{"formula": "V6GeSb", "sg": "Pm-3, #200", "xc": "r²SCAN", "bulk elastic modulus [GPa]": 192}
{"formula": "Ba3VO3(BO3)", "sg": "P-1, #2", "xc": "r2SCAN+U", "average volume per atom [Å³ per atom]": 16.5}
{"formula": "Y3Pd2PtAl3", "sg": "P-62m, #189", "case": "NM calculation", "xc": "r²SCAN", "bulk elastic modulus [GPa]": 105}
{"formula": "NaP2N3F2", "sg": "R3, #146", "xc": "HSE06", "formation energy from the elements [eV per atom]": -1.34}
{"formula": "wolframite-type FeWO4", "observed": "ordered moment 4.75 μB (for Fe, 30 K, neutron powder diffraction)", "xc": "PBE", "largest local moment [μ_B]": 3.31, "spontaneous magnetization [T]": 0.00, "energy of the lowest non-ferromagnetic order relative to the ferromagnetic state [meV per magnetic atom]": -15}
{"formula": "LuTaO4", "sg": "P21, #4", "xc": "PBE", "calculated Eg (direct) [eV]": 3.39}
{"formula": "GdFeC2", "sg": "Amm2", "xc": "PBEsol+DMFT at 600 K with a fixed double counting, paramagnetic", "calculated paramagnetic-phase band gap from dynamical mean-field theory [eV]": 0.0, "DMFT mass enhancement": 1.6, "electronic specific heat coefficient γ per formula unit from dynamical mean-field theory [mJ/(mol K²)]": 13.1, "instantaneous on-site magnetic moment m_inst (DMFT) [μ_B]": 1.87, "long-time local moment from DMFT [μ_B]": 0.6}
{"formula": "HeCs2SiF6", "sg": "Fm-3m, #225", "xc": "r2SCAN0", "formation energy from the elements [eV per atom]": -3.17}
{"formula": "Na3Te", "sg": "Pm-3m", "xc": "PBE", "formation energy from the elements [eV per atom]": -0.53}
{"formula": "ZrNi2Al3", "sg": "P6/mmm, #191", "xc": "r²SCAN", "G [GPa]": 99, "Young's modulus [GPa]": 244}
{"formula": "Tl2Pt(CN)4", "sg": "P-1, #2", "xc": "r²SCAN", "calculated Eg (direct) [eV]": 3.24}
{"formula": "Be3H4Cl2", "sg": "C2", "xc": "HSE06", "calculated Eg (direct) [eV]": 7.05, "mass density [g/cm³]": 1.42, "formation energy ΔEcp relative to the most competing phases [meV/atom]": 43}
{"formula": "Cs2AgRuCl6", "sg": "Fm-3m", "xc": "r2SCAN+rVV10", "net spin moment [Bohr magnetons per atom]": 0.00}
{"formula": "CrNiRh", "sg": "Cmmm, #65", "xc": "r²SCAN", "formation energy from the elements [eV per atom]": -0.05}
{"formula": "HfFe2P", "sg": "I4/mmm, #139", "xc": "r²SCAN", "mass density [g/cm³]": 10.62, "formation energy ΔEcp relative to the most competing phases [meV/atom]": 572, "cohesive energy [eV per atom]": 4.91, "DOS at the Fermi level [per eV per atom]": 0.26}
{"formula": "MnTh3Sb2N3", "sg": "P4/nmm, #129", "xc": "r²SCAN", "mass density [g/cm³]": 8.64, "formation energy ΔEcp relative to the most competing phases [meV/atom]": 5, "cohesive energy [eV per atom]": 6.03, "DOS at the Fermi level [per eV per atom]": 0.16}